Simulation summary

monoclinic Cu2CdGeSeS3 (space group Cm) / r2SCAN / mean atomic volume: 20.5 Å^3/atom
Ca2Al2Te2S3 (space group P-3m1) / r2SCAN / D_calc: 3.24 g/cm³ / decomposition energy (negative if stable): 25 meV per atom / E_coh: 4.29 eV per atom
monoclinic Li4Co3Ti3O7(TeO6)(TeO3) (space group Cm) / r²SCAN+U / formation enthalpy: -2.14 eV per atom
rhombohedral Sc8Ti9InB36 (space group R-3m) / r2SCAN / calculated energy gap: 0.00 eV
orthorhombic BaCu3O4 (space group Cmmm) / r²SCAN+rVV10 / formation enthalpy: -1.33 eV per atom
AlAsTe (space group Pnma) / vdW-DF3-opt2 / mean atomic volume: 27.4 Å^3/atom
cubic CaIn5O8 (space group P4_332), (100) facet / r2SCAN (remark: on (100), next to In and O) / DFT-r2SCAN reaction barrier for H2 dissociation starting from the free molecule and clean surface: 0.548 eV / H2 dissociation barrier relative to the adsorbed molecule at the r2SCAN level: 0.64 eV / transition-state (TS) energy for H2 splitting at the r2SCAN level: 0.55 eV
orthorhombic Fe5Ir3 (space group Cmmm) / r2SCAN / D_calc: 13.47 g/cm³ / decomposition energy (negative if stable): 10 meV per atom / E_coh: 5.75 eV per atom / N(E_F): 0.30 per eV per atom
orthorhombic Ca7Pt24GeO48 (space group Cmm2) / HSE06 / formation enthalpy: -1.03 eV per atom
MgAl2Te4 (space group I-4) / r²SCAN+rVV10 / D_calc: 4.32 g/cm³ / decomposition energy (negative if stable): -18 meV per atom / E_coh: 3.43 eV per atom
monoclinic KCa7V8O16 (space group C2) / HSE06 / formation enthalpy: -2.64 eV per atom
TlMo3S3 (space group P63/m) / r2SCAN / D_calc: 6.54 g/cm³ / decomposition energy (negative if stable): -30 meV per atom / E_coh: 4.64 eV per atom
monoclinic Zn16CrHf7O32 (space group C2/m) / r2SCAN (remark: the magnetic order is undecided) / net magnetization: 0.04 Bohr magnetons per atom
tetragonal LuBi2O4Br (space group P4/mmm) / r²SCAN+rVV10 / formation enthalpy: -2.20 eV per atom
rhombohedral CdAl4Sb4S (space group R3m), Cd_{Al} / r²SCAN, against HSE06's band edges / donor ionisation energy (E_C − E_D): 1.32 eV / acceptor level above the VBM: 0.36 eV / depth of the defect's deepest level from the nearer band edge: 0.36 eV
Nd2NCl3 (space group Pbcn), (100) surface / the study of adsorption in HSE06 (starting from r²SCAN+rVV10's structures) / H adsorption energy (HSE06): 2.05 eV
Mg4Mn5Te3O18 (space group P-1), (110) surface / r²SCAN+U (remark: may be polar) / surface formation energy: 1.12 J m-2
monoclinic LiCdInSe3 (space group P2_1) / r²SCAN+rVV10 / compression modulus: 40 GPa
monoclinic Ca3Ga2Ge4O14 (space group C2) / DD-r²SCANH with spin-orbit coupling / lowest direct band-to-band transition energy minus band gap in DD-r2SCANH: 0.00 eV
triclinic Gd2Mo4O15 (space group P-1) / r2SCAN / modulus of elasticity in shear: 33 GPa / Young modulus: 84 GPa
cubic ScTi3N4 (space group Pm-3m) / r²SCAN+rVV10 / net magnetization: 0.00 Bohr magnetons per atom
B20 NiSi (space group P213) / r²SCAN, with the LDA for the positron / positron bulk lifetime τ_b: 101 ps
rhombohedral Bi2TeSe2 (space group R3m) / HSE06 / calculated smallest direct gap: 0.80 eV / bandgap calculated with spin–orbit coupling (SOC): 0.00 eV [lab value: Bi2TeSe2 (alloy, R-3m): band gap 0.25 eV (ARPES at 10-80 K)]
tetragonal Ba4Hf3O10 (space group I4/mmm) / DD-r²SCANH with spin-orbit coupling / lowest direct band-to-band transition energy minus band gap in DD-r2SCANH: 0.05 eV